Calculated properties

wolframite-type MnO4W by HSE06 => computed smallest direct gap 3.47 eV, computed Eg (with SOC) 3.33 eV
K4BiF [Cmcm] by HSE06 => computed smallest direct gap 0.82 eV, computed Eg (with SOC) 0.44 eV, computed spin-orbit-corrected direct band-gap energy 0.44 eV
orthorhombic BaMo6O10 [Pnma] by HSE06 => computed smallest direct gap 0.81 eV
triclinic C9H8O4 [P-1] by r²SCAN+rVV10 => computed smallest direct gap 3.65 eV
Tm2CrS4 [Pca21] by HSE06 (remark: 4f levels left out) => computed smallest direct gap 1.15 eV
monoclinic CoCsSe3Ti [P21/m] by HSE06 => computed smallest direct gap 0.98 eV
monoclinic CuHgO6Se2 [P21/c] by HSE06 => computed smallest direct gap 3.86 eV, computed Eg (with SOC) 3.85 eV
monoclinic AsBa2GeN [P21/m] by HSE06 => computed smallest direct gap 0.68 eV, computed Eg (with SOC) 0.48 eV
orthorhombic O7STe2 [Pmn21] by GW (G0W0@r²SCAN) => computed smallest direct gap 5.86 eV, Z factor at the valence band edge 0.78, quasi-particle pole strength at the conduction band bottom 0.82, computed Eg (with SOC) 5.60 eV, computed spin-orbit-corrected direct band-gap energy 5.72 eV
tetragonal CaClCsI2 [P4/mmm] by HSE06 => computed smallest direct gap 5.28 eV, computed Eg (with SOC) 4.81 eV, computed spin-orbit-corrected direct band-gap energy 4.93 eV
orthorhombic CsLuMnO3 [Cmcm] by HSE06 => computed smallest direct gap 3.24 eV
rhombohedral CaO3Sn [R-3] by GW (G0W0@r²SCAN) => computed smallest direct gap 5.76 eV, Z factor at the valence band edge 0.77, quasi-particle pole strength at the conduction band bottom 0.84, computed Eg (with SOC) 5.47 eV, computed spin-orbit-corrected direct band-gap energy 5.75 eV; vs expt.: band gap 4.4 eV (powder, optical absorption)
trigonal NaO6OsTe [P312] by HSE06 => computed smallest direct gap 2.25 eV
monoclinic As3Sr2Zn2 [C2/m] by HSE06 => computed smallest direct gap 0.72 eV, computed Eg (with SOC) 0.66 eV
NaLiTl2I4 [P2/m] by HSE06 => computed smallest direct gap 3.42 eV, computed Eg (with SOC) 2.50 eV, computed spin-orbit-corrected direct band-gap energy 3.06 eV
triclinic As4H3KO12 [P1] by r2SCAN => computed smallest direct gap 3.93 eV